DFT results

According to r2SCAN, Hg2Zn3S5 [R3m] (+1% uniaxial strain along [11-20]) has an energy relative to the unstrained cell of 0.435 meV/atom and a uniaxial stress, positive in tension of 0.632 GPa.

At the r2SCAN level, AgMgRbTe2 [I-4m2, tetragonal] shows a lowest optical phonon at the zone centre (negative if imaginary) of 44.49 cm⁻¹, a mean lattice thermal conductivity at 300 K of 0.646 W/(m K), a lattice thermal conductivity across the c axis at 300 K of 0.791 W/(m K), a lattice thermal conductivity along the c axis at 300 K of 0.356 W/(m K) and a mean lattice thermal conductivity at 300 K with a single isotope of each element of 0.654 W/(m K).

At the WC level, potassium azide [R-3m, rhombohedral] shows a lowest optical phonon at the zone centre (negative if imaginary) of 126.3 cm⁻¹.

At the PET-OMat-S+D3(BJ) (machine-learned potential) level, AsCl2Br [P1, triclinic] (at a pressure of 2 GPa) shows a lowest optical phonon at the zone centre (negative if imaginary) of 70.95 cm⁻¹.

At the HSE06 level, SrBa2S3 [P-3m1, trigonal] shows a calculated band gap of 3.20 eV.

According to LDA, Mg5S4Te [I-4m2] (-2% biaxial strain in the (001) plane) has an energy relative to the unstrained cell of 2.905 meV/atom and a mean in-plane stress, positive in tension of -1.002 GPa.

According to r2SCAN, GaCaP [P4/nmm, tetragonal] has a density of states within about 0.2 eV of the Fermi level of 0.198 states/eV per atom.

According to PET-OMat-S (machine-learned potential), La2PSe [P4/mmm, tetragonal] has a formation energy of -1.84 eV per atom.

At the r²SCAN+D4+SOC level, Al2BaSe2Te2 [Cccm, orthorhombic] shows a calculated smallest direct gap of 2.922 eV.

According to PBEsol, CsI2 [C2/m] (+6.75% shear strain between [010] and [100]) has a calculated band gap of 1.68 eV.

According to r2SCAN, MgZnCd2Se4 [Cm] has a static dielectric constant of 9.0.

According to r2SCAN, SnGe3 [Cm] has a formation energy of 0.04 eV per atom.

According to rev-vdW-DF2, AuCuBa2 [R3m, rhombohedral] has a volume of 37.7 Å³ per atom.

According to LDA, In2Hf2N [R-3m, rhombohedral] (at a pressure of 12 GPa) has a density of states within about 0.2 eV of the Fermi level of 0.366 states/eV per atom.

At the vdW-DF-cx level, ordered Sn0.375Si0.125Ge0.5 [Pmm2, orthorhombic] (at a pressure of 3 GPa) shows a density of states within about 0.2 eV of the Fermi level of 0.048 states/eV per atom.

According to PET-MAD-S 1.6 (machine-learned potential), GaB2NP2 [P3m1, trigonal] has a lowest optical phonon at the zone centre (negative if imaginary) of 143.1 cm⁻¹.

According to SevenNet-0 (machine-learned potential), MnCo4Ga3 [R-3m] (-1.2% biaxial strain in the (0001) plane) has a volume of 11.7 Å³ per atom.

According to HSE06, CdMg2O3 [C2/c, monoclinic] (at the lattice parameters of Mg2ZnO3) has a calculated band gap of 3.72 eV.

In the lab, CdO (rocksalt, Fm-3m) shows a highest zone-centre phonon of 262 cm⁻¹ (infrared measurements). At the r2SCAN level, zinc-blende cadmium oxide (remark: without LO-TO splitting) shows a highest zone-center phonon frequency of 343 cm⁻¹.

At the MACE-MPA-0+D3(BJ) (machine-learned potential) level, ordered Ba0.5Sr0.5ScSe3 [Cm, monoclinic] (remark: without LO-TO splitting) shows a highest zone-center phonon frequency of 269 cm⁻¹.

At the PBEsol level, ordered Sn0.5Ge0.5S0.5Te0.5 [Pm, monoclinic] (+1% biaxial strain in (100), no Poisson relaxation) shows an energy relative to the unstrained cell of 1.584 meV/atom and a mean in-plane stress, positive in tension of 0.923 GPa.

At the r2SCAN level, RhNaCs2Cl6 [P-3m1, trigonal] shows a lowest optical phonon at the zone centre (negative if imaginary) of 42.82 cm⁻¹, a mean electronic relative permittivity of 2.859, a long-wavelength refractive index (mean over directions) of 1.691 and a birefringence (extraordinary less ordinary index) of -0.045.

At the HSE06 level, Ga6N5P [P31m, trigonal] (remark: doubtful: it includes the strain energy of another functional's geometry) shows a formation energy of -0.43 eV per atom.

As measured, MgLiVO4 (Cmcm) at ambient pressure has a volume of 10.80 Å³/atom (293 K, diffraction). At the HSE06 level, MgLiVO4 [Cmcm] (at 5 GPa) shows a volume of 10.2 Å³ per atom.

When unstrained HfO2 (phase not stated) is measured, the smallest direct gap is 5.9 eV. At the PBE0 level, anatase hafnium oxide (uniaxially strained by +2% along [001]) shows a calculated smallest direct gap of 7.212 eV.

At the PET-OMAD-S (machine-learned potential) level, AlZnAuTi [Pmmm, orthorhombic] shows a lowest optical phonon at the zone centre (negative if imaginary) of 88.85 cm⁻¹.

According to TM, Sc6As3TeSe2 [C2/m, monoclinic] has a formation energy of -1.52 eV per atom.

As measured, KAuF4 (I4/mcm) has a volume of 17.01 Å³/atom (diffraction). At the r2SCAN level, potassium tetrafluoroaurate [I4/mcm, tetragonal] shows a volume of 17.0 Å³ per atom.

At the r2SCAN level, CsRb2ScP2O8 [P-3m1] (remark: without LO-TO splitting) shows a highest zone-center phonon frequency of 1133 cm⁻¹.

In experiments on CaTiO3 (Pnma), the volume is 11.18 Å³/atom (diffraction). According to rigid-ion Morse (force field), calcium titanate [R-3, rhombohedral] has a volume of 12.4 Å³ per atom.

At the LDA level, InKS [P21/m, monoclinic] (remark: doubtful: it relaxed to a cell whose proportions differ from the given one's by over 8%) shows a volume of 26.9 Å³ per atom.

According to GFN1-xTB (tight binding), In6P2As3Sb [P-4m2] (remark: without LO-TO splitting) has a highest zone-center phonon frequency of 338 cm⁻¹.